DFT results

Formula, Space group, System, Method, Remark, Atomic volume [Å3/atom], experiment
copper(I) selenide, R-3m, -, GGA-PBEsol, -, 20, Cu2Se (F-43m): volume = 16.60 Å³/atom (diffraction)
AlTaO4, Cm, Cm order with 50% unlike pairs, PET-MAD-S 1.6 (machine-learned potential), -, 13, AlTaO4 (C2/m): volume = 11.73 Å³/atom (diffraction)
tin dioxide, P63mc, +1.5% biaxial strain in the (0001) plane, LDA, -, 12, unstrained SnO2 (P42/mnm): volume = 11.92 Å³/atom (diffraction)
NbMoTiVSi4, Pmm2, +2.4% biaxial strain in the (010) plane, LDA, -, 14, -
AgCuAl3, P3m1, -, GGA-PBEsol, -, 16, -
Fe3PdPtNi, P4mm, -, r²SCAN, not the ground state, 13, -
SnPb2CGe2, I-4m2, -, RPBE, -, 29, -
CoCu, R-3m, +0.75% uniaxial strain along [11-20], MACE-MPA-0 (machine-learned potential), -, 11, -
HfMoN2, P-6, +1% uniaxial strain along [0001], MACE-MPA-0 (machine-learned potential), -, 12, -
ordered In0.5Ga0.5P, P3m1, -, MACE-MPA-0 (machine-learned potential), -, 24, -
TaNiAl2, I-4m2, +2% uniaxial strain along [110], PET-MAD-S 1.6 (machine-learned potential), -, 15, -
GaSn11, Cm, -0.8% biaxial strain in the (001) plane, MACE-MPA-0 (machine-learned potential), -, 27, -
SrCaAsBr, P4/mmm, -, LDA, -, 27, -
Zr3WRu2Si3, Amm2, +1.5% biaxial strain in the (001) plane, GGA-PBE, -, 17, -
CuIn2GeO6, P-6m2, -2.4% biaxial strain in the (0001) plane, r²SCAN, -, 11, -
In2NSb, Pmn21, -, GGA-PBE, -, 24, -